DFT results

rhombohedral ordered Sn$_{0.25}$Si$_{0.75}$ (R3m) / DFT (PBEsol) / wavenumber of the lowest-lying optical phonon at the Brillouin zone centre (negative if imaginary): 73.66 cm-1 / κ$_l$,avg (300 K): 43.08 W/(m·K) / phonon thermal conductivity perpendicular to the c-axis at 300 K: 47.61 W/(m·K) / κ$_l$,avg (300 K, no isotope scattering): 48.87 W/(m·K)
monoclinic gallium(II) telluride (C2/m), +4.5% strain applied along the [010] axis / HSEsol / calculated electronic band gap: 1.16 eV; vs measured: unstrained GaTe (monoclinic layered, C2/m): band gap 1.66 eV (photoluminescence)
PdNiAuIn (Pmmm), -2% biaxial strain in the (001) plane / HSE03 / atomic volume: 15.3 Å3/atom
rhombohedral TaNb$_2$B$_6$ (R-3m) / PET-OMAD-S (machine-learned potential) / enthalpy of formation: -0.77 eV/atom
tetragonal InAl$_4$N$_3$As$_2$ (I-4m2) / MS1 / N(E) within ~0.2 eV of E$_F$: 0.077 states/eV per atom
tetragonal Rh$_3$ZnGa$_2$ (P4/mmm) / HSE06 hybrid DFT / calculated electronic band gap: 0.00 eV
hexagonal TiPdSi (P6$_3$mc) / LAK / atomic volume: 15.6 Å3/atom
monoclinic Cs$_3$KAuI$_2$Cl (Pm), keeping the Cs$_3$RbAuI$_2$Cl lattice / DFT (PBEsol) / calculated electronic band gap: 3.33 eV
triclinic TaMo$_5$ (P-1) / PET-MAD-S 1.6 (machine-learned potential) / highest Γ-point phonon frequency of the simulation cell: 220.6 cm-1
tetragonal Fe$_2$PtPd (P4/mmm), (001) biaxial strain, ε = +0.8% / HISS (remark: doubtful: it relaxed to a cell whose proportions differ from the given one's by over 8%; without LO-TO splitting) / highest optical phonon frequency at Γ: 221 cm-1
rhombohedral Cs$_2$TeN$_2$ (R-3m) / HSE06 hybrid DFT / enthalpy of formation: -0.68 eV/atom
tetragonal MgCoNi$_2$C (P4/mmm) / SCAN / N(E) within ~0.2 eV of E$_F$: 0.617 states/eV per atom
tetragonal MgNaAgSnS$_4$ (I-4), +1.6% strain applied along the [001] axis / DFT (PBEsol) / wavenumber of the lowest-lying optical phonon at the Brillouin zone centre (negative if imaginary): 48.48 cm-1 / mean clamped-ion dielectric constant: 5.631 / mean long-wavelength refractive index: 2.373
Ag4Zn2InGa (Cmmm) / DFT (PBEsol) / wavenumber of the lowest-lying optical phonon at the Brillouin zone centre (negative if imaginary): 23.97 cm-1
monoclinic CaGaH$_5$ (P2$_1$) / DFT (PBEsol) / atomic volume: 10.1 Å3/atom
orthorhombic Sr$_4$BiAs (Cmcm) / PET-OMAD-S (machine-learned potential) / atomic volume: 34.8 Å3/atom
MgO2 (Cmcm) / DFT (PBEsol) / calculated smallest direct gap: 2.467 eV; vs measured: MgO2 (Pa-3): optical gap 4.41 eV (nanostructure, UV-Vis absorption)
trigonal ZrSn$_2$S$_2$Se$_4$ (P3m1), +1.2% strain applied along the [0001] axis / rVV10 / atomic volume: 25.9 Å3/atom
triclinic KCdSbBr$_5$Cl (P1) / PET-OMAD-S (machine-learned potential) / aggregate shear-wave velocity V$_S$: 1.114 km s⁻¹ / Debye temperature from elastic wave velocities: 114.5 K
trigonal BeZn$_2$Te$_3$ (P3m1), 1.5 GPa / HSE06 hybrid DFT / lattice parameter a: 4.185 angstrom / c: 10.30 angstrom / density: 5.556 g/cc / average nearest-neighbour interatomic distance: 2.525 angstrom / shortest Te–X distance (X in the first shell): 2.415 angstrom / d$_{max}$ from Te to its first coordination shell: 2.628 angstrom
monoclinic ordered Ga$_{0.4}$Al$_{0.6}$As (Cm), -1.6% strain applied along the [100] axis / GFN1-xTB (tight binding) / E(ε) − E(0): 1.677 meV per atom / uniaxial normal stress (compression negative): -1.475 GPa
Ga2TeS (P63mc), +0.8% biaxial strain in the (0001) plane / PBEsol+D3(BJ) / E(ε) − E(0): 0.957 meV per atom / average in-plane stress (tensile positive): 0.723 GPa
orthorhombic LaYPt$_2$ (Amm2), (001) biaxial strain, ε = -0.8% / r2SCAN meta-GGA / wavenumber of the lowest-lying optical phonon at the Brillouin zone centre (negative if imaginary): 66.75 cm-1
aluminum / DFT (PBEsol) / N(E) within ~0.2 eV of E$_F$: 0.385 states/eV per atom / mean carrier speed at the Fermi energy: 14.91 10⁵ m/s / orientationally averaged unscreened plasma frequency: 12.45 eV / direction-averaged ρλ: 5.008 10⁻¹⁶ Ω m²; vs measured: plasma energy 15 eV, product of resistivity and mean free path 7.6 10⁻¹⁶ Ω m² (single crystal, by Fuchs' model, residual resistivity against thickness)